Compound & Symmetry & Case & measured & Theory & Remark & Result \\
\hline
WMoSSe₃ & P3m1, no. 156 & - & - & optB88-vdW & - & calculated lowest direct band-gap energy E_dir 0.945 eV \\
InGa2Te2Se & Cm & -1.5% biaxial strain in the (001) plane & - & DFT (LDA) & - & calculated lowest direct band-gap energy E_dir 0.985 eV \\
hexagonal cadmium(II) sulfide & - & - & band gap = 2.5 eV (298 K) & hybrid DFT (HSE06) & - & calculated lowest direct band-gap energy E_dir 1.983 eV \\
SnSiO₄ & Cmmm, no. 65 & shear strain of +4.5% between the [001] and [010] directions & - & GLLB-SC & - & calculated lowest direct band-gap energy E_dir 4.567 eV \\
CdSnZn₂Te₄ & I-4, no. 82 & uniaxially strained by -1.5% along [001] & - & DFT (LDA) & - & calculated lowest direct band-gap energy E_dir 1.193 eV \\
Sn2ZrF8 & C2/m & +1.2% biaxial strain in the (001) plane & - & hybrid DFT (HSE06) & - & calculated lowest direct band-gap energy E_dir 5.179 eV \\
beryllia & Pm-3n, no. 223 & at 15 GPa & BeO (wurtzite, P63mc) at ambient pressure: band gap = 10.6 eV & hybrid DFT (HSE06) & - & calculated lowest direct band-gap energy E_dir 7.301 eV \\
AgCs₂GaF₆ & P-3m1, no. 164 & in the unit cell of AgTl₂GaF₆ & - & hybrid DFT (HSE06) & - & calculated lowest direct band-gap energy E_dir 5.365 eV \\
Ba₂MgAs₂ & Cmc2₁, no. 36 & - & - & DD-r2SCANH & - & calculated lowest direct band-gap energy E_dir 1.855 eV \\
Cd₃PbSe₄ & R3m, no. 160 & in the unit cell of Cd₃HgSe₄ & - & DFT (LDA) & - & calculated lowest direct band-gap energy E_dir 1.189 eV \\
K₃Br₂Cl & Cmcm, no. 63 & - & - & DFT (r2SCAN) & - & calculated lowest direct band-gap energy E_dir 5.149 eV \\
gallium(II) sulfide & R-3m, no. 166 & uniaxially strained by -3% along [11-20] & GaS (3-layer polytype, R-3m): band gap = 2.55 eV (film, room-temperature photoluminescence) & revPBE0 & - & calculated lowest direct band-gap energy E_dir 3.651 eV \\
Sc₂InGaO₆ & P-3m1, no. 164 & at 6 GPa & - & DD-r2SCANH & - & calculated lowest direct band-gap energy E_dir 4.994 eV \\
CdHg₄Zn₃Te₈ & R3m, no. 160 & - & - & DFT (r2SCAN) & - & calculated lowest direct band-gap energy E_dir 0.228 eV \\
Cs2KZrOF5 & I4mm & - & - & DFT (PBEsol) & - & calculated lowest direct band-gap energy E_dir 5.084 eV \\
BaCaTe₂ & R3m, no. 160 & in the unit cell of BaSrTe₂ & - & DFT (LDA) & - & calculated lowest direct band-gap energy E_dir 1.863 eV \\
ZrSn₂S₃Se₃ & P3m1, no. 156 & +1.5% strain along the [11-20] axis, no transverse cell relaxation & - & HSE06+D3(BJ) & - & calculated lowest direct band-gap energy E_dir 1.912 eV; E_strain 2.106 meV per atom; tension-positive uniaxial stress 1.917 GPa \\
ZnIn4As4S & R3m & on the lattice of ZnIn4P4S & - & r2SCAN+D4+SOC & - & calculated lowest direct band-gap energy E_dir 0.345 eV \\
CsI2 & C2/m & - & - & DFT (r2SCAN) & - & calculated lowest direct band-gap energy E_dir 1.885 eV \\
LiInC & F-43m, no. 216 & - & - & hybrid DFT (HSE06) & - & calculated lowest direct band-gap energy E_dir 0.824 eV \\
SnZnSe2 & R3m & at 4 GPa & - & HSE06+D3(BJ) & - & calculated lowest direct band-gap energy E_dir 0.824 eV \\
tetragonal strontium titanium oxide & - & shear strain of +1.2% between the [110] and [001] directions & unstrained SrTiO3 (perovskite, I4/mcm): band gap = 3.26 eV (single crystal, 3 K, optical absorption) & DD-RSH-CAM & - & calculated lowest direct band-gap energy E_dir 4.424 eV \\
Si₃Ge₂Sn & I-4m2, no. 119 & uniaxially strained by -1.2% along [001] & - & B3LYP & - & calculated lowest direct band-gap energy E_dir 1.313 eV \\
InAl₄Sb₅ & Imm2, no. 44 & biaxial ε_∥ = -1.5%, (001) plane & - & r2SCANh & - & calculated lowest direct band-gap energy E_dir 1.886 eV \\
zinc-blende ZnS & - & uniaxially strained by -2% along [001] & unstrained ZnS (zinc blende, F-43m): band gap = 3.68 eV (direct, bulk) & PBEsol+D3(BJ) & - & calculated lowest direct band-gap energy E_dir 2.149 eV \\
ZrPt₂S₃Se₃ & P3m1, no. 156 & - & - & HSE06+D3(BJ) & - & calculated lowest direct band-gap energy E_dir 1.204 eV \\
Cd₄Hg₂Se₂TeS₃ & C2, no. 5 & - & - & hybrid DFT (HSE06) & - & calculated lowest direct band-gap energy E_dir 1.155 eV \\
NiAs-type magnesium selenide & - & - & MgSe (zincblende, F-43m): band gap = 4.0 eV & hybrid DFT (HSE06) & - & calculated lowest direct band-gap energy E_dir 3.373 eV \\
HfSnS₄ & P-3m1, no. 164 & biaxial ε_∥ = +0.5%, (0001) plane & - & CAM-B3LYP & - & calculated lowest direct band-gap energy E_dir 5.443 eV \\
AlBN₂ & Pc, no. 7 & +1.5% strain along the [001] axis, no transverse cell relaxation & - & GW (G₀W₀@HSE06) & - & calculated lowest direct band-gap energy E_dir 4.920 eV \\
CsLaMo2O8 & P-3m1 & - & - & DFT (r2SCAN) & doubtful: two programs disagree under PBEsol & calculated lowest direct band-gap energy E_dir 4.662 eV \\
YGa3N4 & I-42m & - & - & HSE12 & - & calculated lowest direct band-gap energy E_dir 3.539 eV \\